{"compound": "Cu2InAlO4", "space_group": "P2/m", "method": "PBE", "E_f [eV per atom]": -1.5}
{"compound": "wurtzite aluminum nitride", "space_group": "P6_3mc, hexagonal", "system": "-4.5% uniaxial strain along [11-20]", "method": "PBE", "wavenumber of the lowest-lying optical phonon at the Brillouin zone centre (negative if imaginary) [cm^-1]": 222.3, "mean high-frequency relative permittivity": 4.527, "expt.": "unstrained AlN (P63mc): electronic permittivity 4.6"}
{"compound": "La2ScTiO6", "space_group": "P4/mmm, tetragonal", "method": "PBE", "remark": "doubtful", "largest local magnetic moment (spin contribution) [μ_B]": 0.280}
{"compound": "NaSn3", "space_group": "Pm-3m, cubic", "system": "+2.4% uniaxial strain along [001], other dimensions held", "method": "MACE-MPA-0 (machine-learned potential)", "total energy per atom referenced to zero strain [meV/atom]": 2.537, "longitudinal stress in uniaxial tension (+) or compression (−) [GPa]": 1.237}
{"compound": "Na2PO8Br", "space_group": "P3", "system": "on the lattice of Na2PO8Cl", "method": "PBEsol", "average nearest-neighbor distance [Å]": 1.685}
{"compound": "rocksalt barium oxide", "method": "PBE+SOC", "calculated band-gap energy [eV]": 2.1, "expt.": "band gap 4.0 eV (rocksalt)"}
{"compound": "RuCo3N", "space_group": "C2", "method": "PET-OMat-S (machine-learned potential)", "remark": "without LO-TO splitting", "top zone-centre optical mode [cm^-1]": 692}
{"compound": "TiIr2NbO8", "space_group": "Imm2, orthorhombic", "method": "MACE-MPA-0 (machine-learned potential)", "V/N [Å3/atom]": 11}
{"compound": "Cr4ZrVC4", "space_group": "C2/m, monoclinic", "method": "r2SCAN", "remark": "doubtful: it includes the strain energy of another functional's geometry", "E_f [eV per atom]": -0.2}
{"compound": "Na", "space_group": "Im-3m", "method": "PBE", "V/N [Å3/atom]": 37, "expt.": "volume 37.98 Å³/atom (78 K, diffraction)"}
{"compound": "VNb5N6", "space_group": "P-6m2, hexagonal", "system": "+2% biaxial strain in the (11-20) plane", "method": "PBE", "density of states N(E) averaged over approximately EF ± 0.4 eV [states/eV per atom]": 0.276, "total energy per atom referenced to zero strain [meV/atom]": 15.59, "avg. in-plane stress (+ = tension) [GPa]": 11.96}
{"compound": "Ga4P3As", "space_group": "Amm2", "system": "+0.75% uniaxial strain along [100]", "method": "PBEsol", "remark": "without LO-TO splitting", "top zone-centre optical mode [cm^-1]": 355}